[r2SCAN+SOC] Heusler NbCo2Al (space group Fm-3m), +0.8% biaxial strain in the (001) plane: N(E) within ~0.2 eV of EF = 0.213 states/eV per atom, maximum local spin moment = 1.189 Bohr magnetons, maximum absolute local orbital moment = 0.033 Bohr magnetons [measured: unstrained NbCo2Al (Fm-3m): ordered moment = 0.67 μB (for Co)]